ErRuSn (Pnma) was studied in PBE, where its bulk modulus K equals 111 GPa.
Measurements on LiCoO2 (R-3m) find a bulk modulus of 149 GPa. Within r2SCAN+U, layered LiCoO2 (R-3m) is found to have a bulk modulus K of 164 GPa.
When Cr2Mo3O12 (monoclinic P2_1/a (alpha), P21/c) is measured, the bulk modulus is 28.7 GPa (high-pressure synchrotron powder XRD). Within r2SCAN+U, orthorhombic chromium(III) molybdate is found to have a bulk modulus K of 43 GPa.
Within r2SCAN, AuInMg (P-62m) is found to have a bulk modulus K of 76 GPa.
Cs2Pt (caesium platinide) (P63/mmc) was studied in r2SCAN+rVV10, where its bulk modulus K equals 20 GPa.
LiBF4 (lithium borofluoride) (R-3) was studied in r2SCAN+rVV10, where its bulk modulus K equals 8 GPa.
BaHgPb (P3m1) was studied in r2SCAN, where its bulk modulus K equals 32 GPa.
VMnBC (Cmcm) was studied in r2SCAN, where its bulk modulus K equals 264 GPa.
Within r2SCAN+rVV10, Ag2HgSiTe4 (Pmn21) is found to have a bulk modulus K of 46 GPa.
Within r2SCAN, CdZr (P4/mmm) is found to have a bulk modulus K of 89 GPa.
BaF4Pd (I4/mcm) was studied in r2SCAN, where its bulk modulus K equals 62 GPa.
As3HgSi5Tl (P3m1) was studied in r2SCAN+rVV10, where its bulk modulus K equals 28 GPa.